ZnGa₃Y₄ in Imm2 by GGA-PBEsol => density ρ 5.727 g/cm³, mean distance to the closest neighbouring atom 2.843 Å, unit-cell parameter a 6.210 Å, unit-cell parameter b 10.16 Å, c-axis length 5.794 Å, avg. 1NN shell distance (Y site) 3.216 Å
CsAg2F3 in Immm by HSE => density ρ 5.631 g/cm³, mean distance to the closest neighbouring atom 2.500 Å, unit-cell parameter a 3.935 Å, unit-cell parameter b 4.861 Å, c-axis length 12.51 Å, avg. 1NN shell distance (F site) 2.424 Å
Sc₃Ir₃Co₃AlIn₂ in Imm2 by r²SCAN => density ρ 10.44 g/cm³, mean distance to the closest neighbouring atom 2.644 Å, unit-cell parameter a 4.406 Å, unit-cell parameter b 13.22 Å, c-axis length 6.250 Å, mean Al–neighbor distance (8 nearest neighbors) 2.622 Å
Ti3HfCu2 in P4/mmm by r²SCAN => density ρ 7.710 g/cm³, mean distance to the closest neighbouring atom 2.703 Å, unit-cell parameter a 3.056 Å, c-axis length 10.36 Å, avg. 1NN shell distance (Ti site) 2.859 Å
Pb₃ZnS₂Se₂ in R3m by GGA-PBEsol => density ρ 7.754 g/cm³, mean distance to the closest neighbouring atom 2.831 Å, unit-cell parameter a 4.081 Å, c-axis length 40.48 Å, mean distance between the zinc site and the 6 closest atoms 2.691 Å
TiVGe in Pmmn by GGA-PBEsol => density ρ 6.489 g/cm³, mean distance to the closest neighbouring atom 2.551 Å, unit-cell parameter a 3.444 Å, unit-cell parameter b 3.641 Å, c-axis length 6.999 Å, mean distance between the vanadium site and the 10 closest atoms 2.636 Å
HfAu₂Al in Fm3̄m by r²SCAN => density ρ 14.02 g/cm³, mean distance to the closest neighbouring atom 2.846 Å, unit-cell parameter a 6.573 Å, mean distance between the hafnium site and the 8 closest atoms 2.846 Å; vs expt.: a = 6.55 Å (Cu2AlMn type, from two-phase alloy of this nominal composition, X-ray powder diffraction)
half-Heusler TaIrGe by r²SCAN => density ρ 13.79 g/cm³, mean distance to the closest neighbouring atom 2.593 Å, unit-cell parameter a 5.987 Å, mean distance between the germanium site and the 4 closest atoms 2.593 Å; vs expt.: a = 5.966 Å (cubic half-Heusler (LiAlSi-type), powder XRD)
Lu₂Pb₂O₇ in Fd3̄m by r²SCAN => density ρ 9.889 g/cm³, mean distance to the closest neighbouring atom 2.187 Å, unit-cell parameter a 10.56 Å, mean distance between the lead site and the 6 closest atoms 2.150 Å
LiLaS₂ in P3̄m1 by HSE => density ρ 3.659 g/cm³, mean distance to the closest neighbouring atom 2.875 Å, unit-cell parameter a 4.059 Å, c-axis length 6.679 Å, mean distance between the lanthanum site and the 6 closest atoms 2.883 Å
BaTi₂P₂ in I4/mmm by r²SCAN => density ρ 4.414 g/cm³, mean distance to the closest neighbouring atom 2.678 Å, unit-cell parameter a 4.070 Å, c-axis length 13.40 Å, mean distance between the titanium site and the 8 closest atoms 2.679 Å
MnHfO₃ in R3̄ by r²SCAN => density ρ 7.721 g/cm³, mean distance to the closest neighbouring atom 2.052 Å, unit-cell parameter a 5.396 Å, c-axis length 14.40 Å, mean distance between the hafnium site and the 6 closest atoms 2.097 Å